Computed values

| Compound | Space group | Case | observed | Functional | Remark | Result |
|---|---|---|---|---|---|---|
| CaAuZn$_2$Ge | I4mm, no. 107 | - | - | vdW-DF-C09 | - | N(E) within ~0.2 eV of E$_F$ 0.358 states/eV per atom |
| CoPd$_5$ | P-62m, no. 189 | - | - | r²SCAN | doubtful: the run may have ended in a false, metastable or unconverged electronic or spin state | N(E) within ~0.2 eV of E$_F$ 1.052 states/eV per atom; degree of spin polarisation around E$_F$ -71.45 %; maximum atom-resolved spin moment 2.423 μB |
| Ru$_2$Rh | C2/c, no. 15 | on the lattice of Ru2Ni | - | r²SCAN | - | N(E) within ~0.2 eV of E$_F$ 0.753 states/eV per atom; direction-averaged ρλ 6.471 10⁻¹⁶ Ω m² |
| Ru$_2$Pt$_3$ | R-3m, no. 166 | +2.4% biaxial strain in the (0001) plane | - | GGA-PBEsol | - | N(E) within ~0.2 eV of E$_F$ 1.160 states/eV per atom; E(ε) − E(0) 29.83 meV per atom; average in-plane stress (tensile positive) 12.89 GPa |
| CoB | Pnma, no. 62 | +1.6% biaxial strain in the (001) plane, other dimensions held | - | r²SCAN+rVV10 | - | N(E) within ~0.2 eV of E$_F$ 0.220 states/eV per atom; E(ε) − E(0) 8.425 meV per atom; average in-plane stress (tensile positive) 10.79 GPa |
| MgHf2Rh | P4mm | at 6 GPa | - | optB86b-vdW | - | N(E) within ~0.2 eV of E$_F$ 0.429 states/eV per atom; mean Fermi velocity ⟨v$_F$⟩ 4.318 10⁵ m/s |
| PdNi$_2$Ga | P4/mmm, no. 123 | +1.6% biaxial strain in the (110) plane, other dimensions held | - | revTPSS | - | N(E) within ~0.2 eV of E$_F$ 0.771 states/eV per atom; mean Fermi velocity ⟨v$_F$⟩ 2.714 10⁵ m/s; degree of spin polarisation around E$_F$ -60.96 %; maximum atom-resolved spin moment 0.406 μB |
| ordered Sn$_{1.5}$Ge$_{0.5}$C | Imm2, no. 44 | - | - | GGA-PBEsol | - | N(E) within ~0.2 eV of E$_F$ 0.109 states/eV per atom; VRH shear modulus G 54.35 GPa; modulus of elasticity (Hill average) 136.6 GPa; ν$_H$ 0.257; empirical-model Hv 8.208 GPa; polycrystalline longitudinal elastic wave velocity v$_l$ 5.074 km/s |
| CoAu3 | P4/mmm | - | - | HSE12s | not the ground state | N(E) within ~0.2 eV of E$_F$ 0.259 states/eV per atom; degree of spin polarisation around E$_F$ -11.67 %; maximum atom-resolved spin moment 2.641 μB |
| VPtTe$_4$ | P-3m1, no. 164 | - | - | rSCAN | - | N(E) within ~0.2 eV of E$_F$ 0.607 states/eV per atom; degree of spin polarisation around E$_F$ 61.20 %; maximum atom-resolved spin moment 1.992 μB |
| Hf$_3$VCN$_3$ | Pmmm, no. 47 | - | - | PBEsol+SOC | doubtful | N(E) within ~0.2 eV of E$_F$ 0.395 states/eV per atom; maximum atom-resolved spin moment 1.395 μB |
| CoPdSi$_2$ | Pmc2$_1$, no. 26 | - | - | GGA-PBEsol | - | N(E) within ~0.2 eV of E$_F$ 0.277 states/eV per atom; VRH shear modulus G 80.33 GPa; modulus of elasticity (Hill average) 211.1 GPa; ν$_H$ 0.314; polycrystalline longitudinal elastic wave velocity v$_l$ 6.435 km/s; aggregate shear-wave velocity V$_S$ 3.353 km/s |
| Nb$_2$B | R3m, no. 160 | - | - | GGA-PBEsol | - | N(E) within ~0.2 eV of E$_F$ 0.771 states/eV per atom; orientationally averaged unscreened plasma frequency 3.946 eV; basal-plane Drude plasma energy ħω_p 4.667 eV; direction-averaged ρλ 11.68 10⁻¹⁶ Ω m²; ρλ perpendicular to the c-axis 8.661 10⁻¹⁶ Ω m² |
| SrSi2 | P4/nmm | - | - | GGA-PBEsol | - | N(E) within ~0.2 eV of E$_F$ 0.602 states/eV per atom; orientationally averaged unscreened plasma frequency 5.130 eV; basal-plane Drude plasma energy ħω_p 5.886 eV; bare c-axis plasma frequency ω$_p$,c 3.109 eV; direction-averaged ρλ 12.78 10⁻¹⁶ Ω m²; ρλ perpendicular to the c-axis 10.65 10⁻¹⁶ Ω m² |
| In | I4/mmm, no. 139 | -2% uniaxial strain along [001] | unstrained In (I4/mmm): plasma energy = 10.9 eV (unrestricted Drude plus two-Lorentz fit) | BLYP | - | N(E) within ~0.2 eV of E$_F$ 0.547 states/eV per atom; mean Fermi velocity ⟨v$_F$⟩ 11.87 10⁵ m/s; orientationally averaged unscreened plasma frequency 8.571 eV; basal-plane Drude plasma energy ħω_p 8.512 eV; bare c-axis plasma frequency ω$_p$,c 8.688 eV; direction-averaged ρλ 8.751 10⁻¹⁶ Ω m² |
| NbNiGe | P4/nmm, no. 129 | - | - | GGA-PBEsol | - | N(E) within ~0.2 eV of E$_F$ 0.836 states/eV per atom; VRH shear modulus G 83.18 GPa; modulus of elasticity (Hill average) 219.8 GPa; single-crystal elastic constant C11 277.4 GPa; single-crystal elastic constant C12 168.5 GPa; single-crystal elastic constant C13 158.6 GPa |
| WPt$_2$ | Immm, no. 71 | - | - | r²SCAN+SOC | - | N(E) within ~0.2 eV of E$_F$ 0.533 states/eV per atom; mean Fermi velocity ⟨v$_F$⟩ 5.544 10⁵ m/s |
| Au$_2$Zn$_4$GeSi | P-6m2, no. 187 | - | - | GGA-PBEsol | doubtful | N(E) within ~0.2 eV of E$_F$ 0.421 states/eV per atom |
| RuAuBi$_2$O$_6$ | R3, no. 146 | - | - | WC | - | N(E) within ~0.2 eV of E$_F$ 0.487 states/eV per atom; degree of spin polarisation around E$_F$ -4.31 %; maximum atom-resolved spin moment 0.164 μB |
| ScPt2Zn | I4/mmm | -1.5% uniaxial strain along [100] | - | HSE | - | N(E) within ~0.2 eV of E$_F$ 0.240 states/eV per atom; mean Fermi velocity ⟨v$_F$⟩ 9.004 10⁵ m/s; E(ε) − E(0) 1.585 meV per atom; uniaxial stress (+ tensile, − compressive) -2.075 GPa |
| MoTi$_2$Al | Fm-3m, no. 225 | - | - | r²SCAN | - | N(E) within ~0.2 eV of E$_F$ 0.663 states/eV per atom; mean Fermi velocity ⟨v$_F$⟩ 3.275 10⁵ m/s |
| Ca$_3$Cu$_2$ | P-3m1, no. 164 | - | - | WC | - | N(E) within ~0.2 eV of E$_F$ 0.887 states/eV per atom |
| Nb$_3$Pd | Cmmm, no. 65 | - | - | TPSS | doubtful | N(E) within ~0.2 eV of E$_F$ 0.865 states/eV per atom |
| V$_4$AlSnC$_2$ | P-6m2, no. 187 | - | - | r²SCAN | - | N(E) within ~0.2 eV of E$_F$ 0.560 states/eV per atom |